With DFT-LDA, we obtain for the (110) facet of half-Heusler LuPtBi (4.6 Å thick) a mean distance to the nearest neighbour of 2.663 Å, a distance between the film's outermost nuclei of 2.775 Å and a shortest distance between two atoms of 2.585 Å.

Calculations on TaNb3N4Br4 [P3m1] with SevenNet-l3i5 (machine-learned potential) (remark: doubtful: it includes the strain energy of another functional's geometry) yield an energy of mixing from NbNBr and TaNBr in the P3m1 structure of -6.629 meV/atom.

Calculations on the (100) facet of orthorhombic ordered NbAs0.5P0.5 [Imm2] (5.1 Å thick) with revPBE yield a work function of 4.44 eV.

With GGA-PBEsol, we obtain for the (001) facet of C54-titanium disilicide (4.3 Å thick) (remark: doubtful: it includes the strain energy of another functional's geometry) a surface energy of 2.14 J/m².

With PET-OMat-S (machine-learned potential), we obtain for hexagonal HfWN2 [P-6] a bulk modulus of 283 GPa.

With r²SCAN, we obtain for a neutral P self-interstitial in orthorhombic ordered GaP0.75As0.25 [Amm2] (cell size N_atoms = 32) a calculated gap between filled and empty levels of 0.000 eV.

With optB88-vdW, we obtain for the (11-20) facet of hexagonal MoRuN2 [P63/mmc] (5.7 Å thick) a work function of 4.76 eV.

Calculations on the (110) facet of B2 cobalt monoaluminide [Pm-3m] (6.0 Å thick) with GGA-PBE yield a work function of 4.80 eV.

Calculations on the (100) surface of TiW2 [C2/m] (7.8 Å film) with r2SCAN+SOC yield a work function of 3.72 eV.

Calculations on the (11-20) facet of rhombohedral AgBiPI [R3m] (4.1 Å thick) with PBEsol+D3(BJ) yield a calculated smallest direct gap of 0.926 eV.

With GGA-PBEsol, we obtain for a (100)-oriented slab of Na3Sn (approx. thickness 10 Å, Zr instead of the outermost Na) a density of states within about 0.2 eV of the Fermi level of 0.909 states/eV per atom.

Calculations on the (11-20) surface of GaAl3N4 [P3m1] (6.3 Å film) with GGA-PBEsol yield an electron affinity of 3.44 eV.

With GGA-PBE, we obtain for the (001) facet of orthorhombic PdNi [Pmmn] (21.6 Å thick) a density of states within about 0.2 eV of the Fermi level of 1.662 states/eV per atom, a spin polarisation near the Fermi level of -80.98 % and a largest spin moment on one atom of 0.865 μB.

With PBE0, we obtain for AgBr [F-43m] a calculated band gap of 2.76 eV. Experiment gives AgBr (Fm-3m) a band gap of 2.5 eV (powder, UV-vis diffuse reflectance).

Calculations on a neutral vacant Si site in trigonal HfTi2Si3C6 [P31m] (36-atom simulation cell, with respect to the elemental phases) with GGA-PBE yield a formation energy of 6.72 eV.

Calculations on D022 niobium trialuminide [I4/mmm] with PW91 yield a density of states within about 0.4 eV of the Fermi level of 0.158 states/eV per atom.

With GGA-PBEsol, we obtain for orthorhombic InGa3P2Sb2 [Fmm2] a mean distance from Ga to its 4 nearest neighbours of 2.513 Å.

Calculations on a neutral P-on-Ga antisite in InGaAlP3 [P3m1] (24-atom cell, from the pure elements) with r2SCAN+rVV10 (remark: doubtful: it includes the strain energy of another functional's geometry) yield a formation energy of 2.86 eV.

With PBE+D3(BJ), we obtain for monoclinic Ge5SnSiC5 [Pm] a density of states within about 0.4 eV of the Fermi level of 0.131 states/eV per atom.

Calculations on the (010) facet of orthorhombic ordered W0.8Mo0.2 [Fmmm] (4.5 Å thick) with optB88-vdW (remark: doubtful) yield a density of states within about 0.2 eV of the Fermi level of 1.022 states/eV per atom.

Calculations on Sn substituting for In (site 3 of 3) in In3Ga2AlSb6 [P3m1] (1 in 9) with MACE-MPA-0 (machine-learned potential) yield a substitution energy of 0.47 eV.

With PW91, we obtain for triclinic KLi4NbO5 [P-1] (remark: doubtful: it includes the strain energy of another functional's geometry) a formation energy of -2.27 eV per atom.

With GGA-PBE, we obtain for a neutral C vacancy in Ti4CN3 [R-3m] (32-atom cell, from the pure elements) a formation energy of 1.04 eV.

With HSE06@PBE, we obtain for 4H-stannic sulfide a calculated band gap of 1.91 eV. Experiment gives it a band gap of 2.22 eV (4-layer polytype, optical absorption).

With GGA-PBE, we obtain for D023 hafnium trialuminide a lattice constant a of 4.004 Å, a lattice constant c of 17.21 Å, a density of 6.247 g/cm³, a mean distance to the nearest neighbour of 2.832 Å and a shortest distance between two atoms of 2.831 Å. Experimentally, HfAl3 (I4/mmm) has a = 3.98 Å (ZrAl3 type (DO23), slightly Al-rich) and a density of 6.31 g/cm³ (X-ray).

With PBE+D3(BJ), we obtain for a two-dimensional (2D) nanosheet of hexagonal indium(II) sulfide [P63/mmc] (number of layers: 2) an electron affinity of 4.69 eV.

Calculations on the (001) facet of orthorhombic CoNi [Pmmn] (12.8 Å thick) with GGA-PBEsol yield a mean distance to the nearest neighbour of 2.387 Å, a distance between the film's outermost nuclei of 11.88 Å and a shortest distance between two atoms of 2.335 Å.

Calculations on Zr substituting for Ta in HfTaNbC3 [P3m1] (1 in 4) with r²SCAN yield a lattice constant a of 3.213 Å, a lattice constant c of 7.864 Å, a mean distance from the doped site to its 6 nearest neighbours of 2.295 Å and a change in volume per atom of 1.240 %.

With GGA-PBEsol, we obtain for triclinic TiGeSi2N4O2 [P1] a static dielectric constant of 7.9.

Calculations on orthorhombic ordered Si0.5Ge0.5O2 [C2221] with GGA-PBE (remark: doubtful) yield a mean distance to the nearest neighbour of 1.655 Å and a mean distance from Ge to its 4 nearest neighbours of 1.754 Å.

Calculations on AlCl3 [C2/m] with PBE+D3(BJ) yield a calculated band gap of 5.07 eV.

Calculations on a two-dimensional (2D) nanosheet of monoclinic HfPtS4 [P2/m] (number of layers: 3) with PBE+D3(BJ) (remark: doubtful: the cells may differ in a second way, such as a distortion that only some of them made, so their differences needn't come from the stated change) yield a cleavage energy of 0.35 J/m².